crystal & space group & theory & remark & volume [Å³ per atom] & observed \\
\hline
AlCrB₃ & Cm & PET-OMat-S (machine-learned potential) & - & 9.1 & - \\
HoY₃N₄ & Pm3̄m & PET-OMat-S (machine-learned potential) & - & 14.7 & - \\
InB₃P₂Sb₂ & Pm & PBE & - & 18.1 & - \\
K & Im3̄m & PBEsol & doubtful & 69.2 & volume = 72.23 Å³/atom (78 K, diffraction) \\